## Ge7C (P3m1)
PET-OMat-S (machine-learned potential) results
E_f: 0.3 eV/atom

## Gd2SiWO8 (I-4)
DFT-PBEsol results
calculated bandgap: 2.8 eV

## Pb₃S₂Se (I4/mmm, no. 139), under biaxial strain of -1% in the (001) plane
DFT-PBEsol results
average volume per atom: 26 Å³ per atom

## Cl₈ScTa (P2, no. 3), under biaxial strain of -1% in the (001) plane
DFT (LDA) results
calculated minimum vertical band gap: 2.052 eV

## Cd4S2SeTe (R3m), +2% biaxial strain in the (0001) plane, other dimensions held
Stillinger-Weber (force field) results
strain energy: 8.527 meV atom⁻¹
average in-plane stress (tensile positive): 2.365 GPa

## C₆Si₅Sn (P3m1, no. 156), at 4.5 GPa
GFN1-xTB (tight binding) results
remark: without LO-TO splitting
ω_max(Γ): 908 1/cm

## HfN (P63/mmc)
DFT-PBE results
average volume per atom: 12 Å³ per atom
lab value: HfN (Fm-3m): volume 11.53 Å³/atom (diffraction)

## clinopyroxene magnesium metagermanate, ε_[001] = +1.5%, uniaxial
DFT-PBE results
cell parameter a: 9.705 Å
unit-cell edge length b: 9.011 Å
length of lattice vector c: 5.306 Å
ρ: 4.232 g/cm^3
mean nearest-neighbour distance: 1.823 Å
smallest first-neighbour distance of oxygen: 1.729 Å
lab value: MgGeO3 (C2/c): a = 9.604, b = 8.937, c = 5.16 Å (298 K, X-ray powder diffraction, on the paper's own axes); unstrained MgGeO3 (ilmenite, R-3): density 4.97 g/cm³

## N₂TaW (P3m1, no. 156), ε_[0001] = -2%, uniaxial
DFT-r2SCAN results
average DOS within approximately ±0.2 eV of the Fermi level: 0.657 states/eV per atom
⟨vF⟩: 3.050 10⁵ m/s
strain energy: 4.673 meV atom⁻¹
uniaxial stress (+ tensile, − compressive): -6.076 GPa

## MgPd₃ (Cmmm, no. 65)
LAK results
remark: doubtful: it includes the strain energy of another functional's geometry
E_f: -0.4 eV/atom

## gallium(III) iodide, two-dimensional (2D) nanosheet
DFT-PBE results
electron affinity: 4.8 eV

## yttrium oxytelluride (I4/mmm, no. 139), under biaxial strain of -1% in the (001) plane
CHGNet 0.3.0+D3(BJ) (machine-learned potential) results
strain energy: 1.979 meV atom⁻¹
average in-plane stress (tensile positive): -1.683 GPa

## BiNa₂SbTe₄ (C2/m, no. 12)
PET-OMat-S (machine-learned potential) results
Voigt–Reuss–Hill shear modulus: 14.87 GPa
Hill-averaged Young's modulus: 37.67 GPa
Voigt-Reuss-Hill Poisson ratio ν_VRH: 0.267
vL (polycrystal): 2.896 km/s
transverse sound velocity vt of the polycrystalline aggregate: 1.634 km/s
elastic Debye temperature θD: 168.6 K

## MoTe₄W, two-dimensional (2D) nanosheet, biaxial in-plane strain ε = +2%
SevenNet-l3i5 (machine-learned potential) results
strain energy: 8.804 meV atom⁻¹
average in-plane stress (tensile positive): 1.843 N/m

## LuTaO4 (Cmmm)
DFT-PBE results
bulk modulus: 185 GPa

## Zr3Ge3Si6N16 (P1)
DFT-PBEsol results
electron effective mass: 0.54 mₑ